Computed values

formula & symmetry & system & functional & remark & computed band gap E$_g$ [eV] & measured \\
\hline
BaRuIrGe2 & I-4m2 & (100) surface, 17.1 Å film & HISS & - & 0.00 & - \\
Cs$_3$FH$_2$ & I4/mmm & (1 0 0) surface plane, 10.8 Å film & hybrid DFT (HSE06) & - & 2.56 & - \\
silver cobalt chloride AgCoCl$_3$ & Cmc2$_1$ & two-dimensional (2D) nanosheet, 2 layers & r2SCAN+D3(BJ) & not the ground state & 1.40 & - \\
CSi$_3$ & Cmme & - & DFT (r2SCAN) & - & 0.00 & - \\
cesium mercury indium selenide CsHg$_2$InSe$_4$ & I222 & (0 1 0) surface plane, 12.6 Å film & WC & - & 1.81 & - \\
arsenopyrite-type AsFeSe & - & - & DFT (r2SCAN) & - & 0.56 & band gap 0.6 eV (Arrhenius slope of resistivity) \\
HgIn$_4$Sb$_4$Se & Cm & - & hybrid DFT (HSE06) & - & 0.16 & - \\
ordered Ge$_{0.8}$Si$_{0.2}$ & C2/m & (1 0 0) surface plane, 17.2 Å film, hydrogen-capped & DFT (PBEsol) & - & 0.65 & bulk Ge0.8Si0.2 (diamond, random alloy, Fd-3m): band gap 0.85 eV (300 K) \\
palladium telluride Pd$_2$Te & I4/mmm & (0 0 1) surface plane, 12.3 Å film & vdW-DF3-opt2 & - & 0.00 & - \\
Br$_4$Cl$_2$TeTl$_2$ & C2/m & - & hybrid DFT (HSE06) & - & 2.88 & - \\
intermetallic Sc$_4$ZrAg & P4/mmm & - & HSEsol & - & 0.00 & - \\
scandium niobium germanide ScNbGe & P4/nmm & (0 0 1) surface plane, 22.1 Å film & r2SCAN+SOC & - & 0.00 & - \\
V3CrRu4 & Im-3m & - & DFT (r2SCAN) & - & 0.00 & - \\
ordered Mg$_{0.2}$Cd$_{0.8}$S$_{0.6}$Se$_{0.4}$ & Cm & - & hybrid DFT (HSE06) & - & 1.94 & - \\
Pd2CoNiSn8 & I4/mmm & - & DFT-LDA & - & 0.00 & - \\
intermetallic CaIrIn$_4$ & Pmma & (0 0 1) surface plane, 22.3 Å film & hybrid DFT (HSE06) & - & 0.00 & - \\
BaAuGa & P213 & (001) surface, 6.9 Å film & hybrid DFT (HSE06) & doubtful: the gap is so narrow that the bands may be crossed or inverted & 0.10 & - \\
intermetallic Ti$_4$NiAl$_7$ & Immm & (0 0 1) surface plane, 6.0 Å film & PBEsol+DMFT & - & 0.00 & - \\
hafnium palladium silicide Hf$_2$PdSi$_2$ & C2/m & (0 1 0) surface plane, 7.8 Å film & hybrid DFT (HSE06) & - & 0.00 & - \\
intermetallic Co$_3$CuAl$_2$ & P3m1 & (11-20) surface plane, 5.2 Å film & DFT (r2SCAN) & - & 0.00 & - \\
strontium scandate & Cmcm & - & DFT (PBEsol) & - & 2.73 & - \\
MgScS2 & R-3m & (10-10) surface, 10.4 Å film & hybrid DFT (HSE06) & - & 0.00 & - \\
intermetallic Ta$_3$W$_2$Mo$_3$ & Immm & (1 0 0) surface plane, 4.8 Å film & BLYP & - & 0.00 & - \\
Pb$_2$S$_2$SnTe & P-3m1 & (11-20) surface plane, 8.5 Å film & HSEsol & - & 1.52 & - \\